HfSe (space group P-6m2) by PET-OMAD-S (machine-learned potential) -> V/N 18.8 Å³ per atom
InGaO3 (space group Cmc21), -0.75% uniaxial strain along [100] by MACE-MPA-0+D3(BJ) (machine-learned potential) -> V/N 12.8 Å³ per atom [experiment: unstrained InGaO3 (P63/mmc): volume = 11.42 Å³/atom (diffraction)]
Al3PtBa (space group I4mm, No. 107) by optPBE-vdW -> V/N 22.6 Å³ per atom
Cd2Be2STe3 (space group Pmm2, No. 25) by PBEsol -> V/N 25.4 Å³ per atom
Ag2ZnGeTe4 (space group I-42m) by PBEsol -> V/N 29.7 Å³ per atom
yttrium orthoaluminate perovskite, under an applied pressure of 6 GPa by LDA -> V/N 9.6 Å³ per atom [experiment: YAlO3 (P63/mmc) at ambient pressure: volume = 12.34 Å³/atom (diffraction)]
BiTlMg (space group F-43m, No. 216) by HSEsol -> V/N 29.1 Å³ per atom
open-framework silicon (Si24), biaxially strained by -0.5% in the (010) plane by EDIP (force field) -> V/N 22.2 Å³ per atom [experiment: unstrained Si (Fd-3m): volume = 20.02 Å³/atom (298 K, diffraction)]
AuMnSc2C (space group P4/mmm, No. 123), under an applied pressure of 6 GPa by r2SCAN (remark: not the ground state) -> V/N 15.4 Å³ per atom
In2AgCa (space group Cmcm, No. 63) by PET-OMat-S (machine-learned potential) -> V/N 25.0 Å³ per atom
GaB4P4Sb (space group I-4, No. 82) by vdW-DF-cx -> V/N 14.6 Å³ per atom
Ti2Ag4S2Te3Se (space group P1, No. 1) by PBEsol -> V/N 24.5 Å³ per atom